| Formula | Symmetry | System | Theory | Remark | Volume [Å³ per atom] | lab value |
|---|---|---|---|---|---|---|
| Ti₄CoCu₈Al₃ | P4/mmm, No. 123 | +1.6% biaxial strain in the (001) plane | DFT-r2SCAN | doubtful | 13.5 | - |
| CrInO₄ | P3̄m1, No. 164 | - | PET-OMat-S (machine-learned potential) | - | 17.3 | - |
| AgCuIn | P-6m2 | - | PET-OMat-S (machine-learned potential) | - | 17.7 | - |
| Sn₃Si₂C₃ | Fmm2, No. 42 | - | MACE-MPA-0 (machine-learned potential) | - | 17.1 | - |
| Ca₂RuO₄ | Cmce, No. 64 | - | MACE-MPA-0 (machine-learned potential) | - | 12.7 | Ca2RuO4 (Pbca): volume 12.69 Å³/atom (diffraction) |
| Ta₅Ru | Cmmm, No. 65 | - | rVV10 | - | 17.7 | - |
| Pd₄Co₄Si₃Ge | I4mm, No. 107 | - | DFT-HSE06 | doubtful: a missing or small moment may come from starting with too little spin, or none | 12.6 | - |
| ordered Zr₀.₇₅Ti₀.₂₅O₂ | P4̄3m, No. 215 | at 7.5 GPa | TM | - | 10.6 | - |
| Heusler TiCo₂Al | - | - | DFT-PBEsol | - | 11.9 | - |
| LiCaLuF₆ | P3, No. 143 | - | DFT-r2SCAN | - | 11.2 | - |
| CSi₂ | P3m1, No. 156 | - | DFT-PBEsol | - | 12.8 | - |
| BaCu₂S₂ | I4/mmm, No. 139 | -1.5% uniaxial strain along [110] | DFT-r2SCAN | - | 19.0 | unstrained BaCu2S2 (Pnma): volume 19.51 Å³/atom (diffraction) |
| Cs₂Zn₂AsP | P6̄m2, No. 187 | - | DFT-PBEsol | - | 28.7 | - |
| fcc Ar | Fm3̄m, No. 225 | - | HSE06+D3 | doubtful: two programs disagree under rVV10 | 42.6 | - |
| HfB₁₂ | Fm3̄m, No. 225 | - | BEEF-vdW | - | 7.7 | - |
| SnVMoS₆ | P3m1, No. 156 | at 2 GPa | rev-vdW-DF2 | - | 18.4 | - |
| TiNi₃SiGe | P6̄m2, No. 187 | - | DFT (LDA) | - | 11.9 | - |
| TaMoNiGa₅ | Pmm2, No. 25 | - | DFT-r2SCAN | - | 14.7 | - |
| Nb₃CrC₃ | R3m, No. 160 | - | PET-MAD-S 1.6 (machine-learned potential) | - | 11.6 | - |
| Ba₂SmMnS₅ | Cmc2₁, No. 36 | - | DFT-PBE | - | 27.1 | - |
| La₂SnI₂ | R3̄m, No. 166 | - | optPBE-vdW | - | 41.4 | - |
| NbMoN2 | R-3m | - | DFT-r2SCAN | - | 10.4 | - |
| Cs2PoI6 | Fm-3m | +3% biaxial strain in the (110) plane | r2SCAN+D3(BJ) | - | 48.2 | unstrained Cs2PoI6 (Fm-3m): volume 45.52 Å³/atom (diffraction) |
| Zr8Au2GaPd | P422 | - | DFT-PBEsol | - | 20.1 | - |